Formula & Space group & Functional & Result & measured \\
\hline
tetragonal TlMoO3 & P4mm, #99 & r2SCAN & calculated minimum direct band gap 0.37 eV & - \\
tetragonal MnAs2O4 & I-4, #82 & r²SCAN+U & V/N 19.1 Å^3/atom & - \\
VBe12 & I4/mmm & r²SCAN+rVV10 & maximum local magnetic moment 0.80 μ_B; magnetisation μ0M 0.00 T; abs(P(EF)) 0.0 %; energy of the lowest non-ferromagnetic order relative to the ferromagnetic state -17 meV per magnetic atom & - \\
K4PtTe4 & Pmmm & optB86b-vdW & V/N 34.4 Å^3/atom & - \\
orthorhombic Ca2MnPdSi & Cmcm, #63 & r2SCAN & V/N 21.8 Å^3/atom & - \\
trigonal TiTa2S6 & P-31m, #162 & r²SCAN+rVV10 & formation energy from the elements -1.31 eV atom⁻¹ & - \\
monoclinic NaBSe2 & C2/m, #12 & r2SCAN & formation energy from the elements -0.63 eV atom⁻¹ & - \\
La2YMn3P3O3 & Cmme & r2SCAN & density ρ 5.29 g/cm³; energy above the convex hull of competing phases 6 meV/atom; energy of cohesion 5.58 eV atom⁻¹ & - \\
PBrCl2 & Pnma & r²SCAN+D4 & phonon frequency ω of the strongest Raman-active mode with ω > 50 cm⁻¹ 471 cm^-1; scattering efficiency S of the strongest band at Raman shifts above 50 cm⁻¹ 248.5 10⁻⁹ per cm and steradian; total Raman scattering efficiency above 50 cm⁻¹ (excluding LO modes) 1235.6 10⁻⁹ per cm and steradian; integrated intensity of the strongest Raman peak relative to the total above 50 cm⁻¹ (LO modes excluded) 20 %; highest Γ-point phonon frequency without LO–TO splitting 490 cm^-1 & - \\
rhombohedral Fe5Si3 & R-3m, #166 & r2SCAN & V/N 10.4 Å^3/atom & Fe5Si3 (P63/mcm): volume 11.58 Å³/atom (diffraction) \\
trigonal PbGe2O6 & P-31m, #162 & HSEsol & formation energy from the elements -1.49 eV atom⁻¹ & - \\
tetragonal NaAg2TiS4 & P-42m, #111 & r2SCAN & density ρ 3.51 g/cm³; energy of cohesion 3.71 eV atom⁻¹; D(EF) 0.79 per eV per atom & - \\